Simulation summary

## chalcopyrite CuAlSe2 (I-42d)
PBEsol results
volume per atom: 21 Å³ per atom
observed: volume 21.54 Å³/atom (diffraction)